1. arsenious sulfide in No. 62, in the Sb2S3 lattice: HSE06+D3(BJ) calculated Eg^dir 1.404 eV; vs expt.: unstrained As2S3 (phase not stated): smallest direct gap = 2.9 eV (single crystal, optical absorption and reflectivity)
2. ordered Mg0.5Zn0.5O in No. 31, (001) plane strained biaxially by +1.6%, remaining dimensions unchanged: DFT-r2SCAN calculated Eg^dir 2.227 eV; vs expt.: Mg0.5Zn0.5O (alloy, P63mc): band gap = 4.5 eV (film)
3. CsSnTlCl6 in No. 149: HSE12 calculated Eg^dir 2.779 eV
4. In2Ga3AlN6 in P3m1: DFT-HSE06 calculated Eg^dir 1.844 eV
5. Rb3SeO4H in No. 215: revM06 calculated Eg^dir 6.253 eV
6. RbNaPtC2 in P3m1: GW (G0W0@r2SCAN) calculated Eg^dir 1.283 eV
7. c-boron monophosphide: DD-RSH-CAM calculated Eg^dir 4.409 eV; vs expt.: BP (F-43m): smallest direct gap = 4.25 eV (film, photo- and electroreflectance)
8. Rb2HOBr in P21/m, +1% uniaxial strain along [001]: PBEsol+D3(BJ) calculated Eg^dir 3.377 eV
9. MgSnBr6 in R-3, +3% biaxial strain in the (0001) plane: GW (G0W0@HSE06) calculated Eg^dir 3.153 eV
10. CdSiPSb in No. 24, in the CdSiPAs lattice: DFT-HSE06 calculated Eg^dir 1.074 eV
11. ordered MgScMo0.5W0.5O4 in No. 12, P = 10 GPa: DFT-HSE06 (remark: not the ground state) calculated Eg^dir 1.634 eV, maximum atom-resolved spin moment 1.580 μ_B
12. CsRb2NbSe3Te in No. 8, ε_[010] = +2%, uniaxial: DFT-HSE06 calculated Eg^dir 2.626 eV
13. Zn7S3Te4 in No. 44, under +4.5% shear between [001] and [100]: DFT-HSE06 calculated Eg^dir 1.538 eV, elastic strain energy 5.687 meV/atom, shear stress 1.628 GPa
14. BeCdO2 in I-42d, +2% uniaxial strain along [100]: DFT-HSE06 calculated Eg^dir 2.963 eV
15. HfZr2SiO8 in P-42m: r2SCAN+D3(BJ)-ATM calculated Eg^dir 4.334 eV
16. Cs2BaCd2Se4 in C2/m, +3.6% uniaxial strain along [100], other dimensions held: DFT-r2SCAN calculated Eg^dir 1.890 eV
17. SiB6 in Pm-3m: DFT-HSE06 calculated Eg^dir 1.070 eV; vs expt.: SiB6 (Pnnm): band gap = 0.5 eV (approximate)
18. burnt lime in No. 216: DD-r2SCANH calculated Eg^dir 6.888 eV; vs expt.: CaO (phase not stated): smallest direct gap = 6.93 eV (85 K, from exciton states)
19. ScAl4P5 in No. 82: DFT-r2SCAN calculated Eg^dir 2.220 eV
20. PbCd4Te2Se3 in No. 8: DFT-HSE06 calculated Eg^dir 2.197 eV
21. wurtzite AlAs in P63mc, at 1 GPa: DFT-HSE06 calculated Eg^dir 2.588 eV; vs expt.: AlAs (zincblende, F-43m) at ambient pressure: smallest direct gap = 3.02 eV (300 K)
22. GaAl2PAs2 in I-4m2, +1% uniaxial strain along [001]: vdW-DF3-opt1 calculated Eg^dir 1.397 eV
23. TiAuGa in No. 216, in the HfAuGa lattice: HSEsol calculated Eg^dir 1.213 eV
24. ordered In0.6Ga0.4P0.4Sb0.6 in No. 5, under biaxial strain of +1.6% in the (010) plane: HISS calculated Eg^dir 1.172 eV, elastic strain energy 4.273 meV/atom, mean in-plane stress σ∥ (positive = tensile) 1.502 GPa